HfO₂ [C2/m, monoclinic] was studied in r2SCAN meta-GGA, where its formation energy equals -3.7 eV/atom. Experimentally, HfO2 (phase not stated) has a formation enthalpy of -271 kcal/mol (298 K).
Within HSE06 hybrid DFT, ZnGaAlGeN4 [Pc] is found to have a formation energy of -0.6 eV/atom.
Y₄SbTe₃ [P3̄m1, trigonal] was studied in r2SCAN meta-GGA, where its formation energy equals -1.5 eV/atom.
OsBe [P-6m2] was studied in r2SCAN meta-GGA, where its formation energy equals 0.0 eV/atom.
LaSi₃N₅ [P2₁2₁2₁, orthorhombic] was studied in r2SCAN meta-GGA, where its formation energy equals -1.5 eV/atom.
Rb₆Ni₅O₉(O₂) [P1̄, triclinic] was studied in r²SCAN+U, where its formation energy equals -1.2 eV/atom.
LiNi₂P₂ [I4/mmm, tetragonal] was studied in r2SCAN meta-GGA, where its formation energy equals -0.6 eV/atom.
VWReB₆ [R3̄m, rhombohedral] was studied in r²SCAN+rVV10, where its formation energy equals -0.5 eV/atom.
Within r2SCAN meta-GGA, CoZnGa₂ [P4₂/mnm, tetragonal] is found to have a formation energy of -0.2 eV/atom.
Within HSE06+D3, SiSeS [Pna2₁, orthorhombic] is found to have a formation energy of -0.6 eV/atom.
Sc4Zr5 [P-6m2] was studied in r2SCAN meta-GGA, where its formation energy equals 0.0 eV/atom.
Within r2SCAN meta-GGA, Mo₃Pd₄ [R3̄, rhombohedral] is found to have a formation energy of 0.0 eV/atom.
CsKSb [R-3m] was studied in r²SCAN+rVV10, where its formation energy equals -0.6 eV/atom.
Within r2SCAN meta-GGA, D022 TiAl₃ is found to have a formation energy of -0.4 eV/atom. In experiments on TiAl3 (I4/mmm), the formation enthalpy is -148 kJ/mol (at 298 K, by direct reaction calorimetry).
Mg₆Ga₂N [P4/mbm, tetragonal] (spin-restricted) was studied in r2SCAN meta-GGA, where its formation energy equals -0.3 eV/atom.
Within r2SCAN meta-GGA, Lu₅Zr₃Co₁₆ [P4̄m2, tetragonal] is found to have a formation energy of -0.2 eV/atom.